Formula; Symmetry; System; Functional; Remark; Result; experiment
SnS2; R-3m; -; hybrid DFT (HSE06); -; calculated minimum direct energy gap 2.182 eV; SnS2 (P-3m1): smallest direct gap = 2.88 eV (optical measurement)
AuCu2S4Sb; I-42m; ε = +2% along [001], all other strain components zero; HSEsol; doubtful; calculated minimum direct energy gap 0.461 eV; -
Ti3N; Cmmm; on the lattice of Ti3O; DFT (r2SCAN); -; ρ(300 K) 26.8 uOhm cm; -
Al3Ga4N7; R3m; -; DFT (r2SCAN); -; average volume per atom 11.0 Å3/atom; -
B4HfSc; P6/mmm; -; AM05; -; E_f -1.00 eV/atom; -
BiFTe; P6_3mc; -; hybrid DFT (HSE06); -; calculated band gap 2.05 eV; -
NiAgIn4; P4/mmm; -; DFT (r2SCAN); -; wavenumber of the lowest-lying optical phonon at the Brillouin zone centre (negative if imaginary) 71.48 cm^-1; -
Cl6Rb2Si; Fm-3m; -; DFT-PBEsol; -; E_f -1.61 eV/atom; -
CdZnSe2; R3m; +2% biaxial strain in the (0001) plane, other dimensions held; hybrid DFT (HSE06); -; "calculated minimum direct energy gap 1.622 eV; energy difference ΔE with respect to the unstrained lattice 7.009 meV per atom; average in-plane stress (tensile positive) 2.309 GPa"; unstrained CdZnSe2 (alloy, F-43m): band gap = 2.1 eV (experimental value quoted from Adachi's 2009 compilation)
Bi2SeS; R3m; -; hybrid DFT (HSE06); -; average volume per atom 25.8 Å3/atom; -
Al5CuHf; P4/mmm; -; DFT (r2SCAN); -; "volumetric mass density 5.454 g/cm³; average distance from each atom to its closest neighbor 2.593 Å; lattice constant a 4.093 Å; lattice parameter c 6.850 Å; average nearest-neighbor distance at the 8-coordinate Cu site 2.477 Å"; -
YAgS2; C2; -; DFT-PBEsol; -; calculated band gap 0.98 eV; -